DFT results

## Ta₃MoW₄ (Cmmm)
PBEsol results
resistivity ρ at 300 K: 4.1 μΩ cm

## Nb₃C (Cmcm), on the lattice of V3C
r²SCAN results
resistivity ρ at 300 K: 14.4 μΩ cm

## YScCTe (P3̄m1)
r²SCAN results
remark: doubtful
resistivity ρ at 300 K: 71.6 μΩ cm

## C15 Be₂Cu
r²SCAN results
resistivity ρ at 300 K: 4.8 μΩ cm

## RuPdGa2 (Fm-3m)
r²SCAN results
resistivity ρ at 300 K: 15.5 μΩ cm

## LaNiCu₂ (R3m)
PBEsol results
resistivity ρ at 300 K: 24.6 μΩ cm

## TiHf3B4 (Pmm2)
r²SCAN results
resistivity ρ at 300 K: 19.8 μΩ cm

## Zr₂CS MAX phase
r²SCAN results
resistivity ρ at 300 K: 16.0 μΩ cm
lab value: resistivity 176 μΩ cm (211 MAX phase, hexagonal, ceramic, 99.2% dense, 293.15 K, four-probe)

## β-Sn (I41/amd), -2.4% uniaxial strain along [100]
PBEsol results
resistivity ρ at 300 K: 10.0 μΩ cm
lab value: unstrained Sn (white, I41/amd): resistivity 11 μΩ cm (298 K)

## C15 ZrCo₂, +0.8% uniaxial strain along [001]
r²SCAN results
resistivity ρ at 300 K: 46.2 μΩ cm

## CoIrSi₄ (R3̄m)
r²SCAN results
resistivity ρ at 300 K: 24.3 μΩ cm

## BaPdNiSi (R3m)
PBEsol results
resistivity ρ at 300 K: 18.4 μΩ cm

## SrAgSb (P6̄m2)
PBEsol results
remark: doubtful
resistivity ρ at 300 K: 81.7 μΩ cm

## Mo₃TiC₂Ge₂ (P3m1), on the lattice of Nb3TiC2Ge2
PBEsol results
resistivity ρ at 300 K: 34.8 μΩ cm

## HfIr₂Cu (I4/mmm), on the lattice of TaIr2Cu
PBEsol results
resistivity ρ at 300 K: 18.2 μΩ cm

## SrYIr₄ (F4̄3m)
r²SCAN results
remark: doubtful
resistivity ρ at 300 K: 188.4 μΩ cm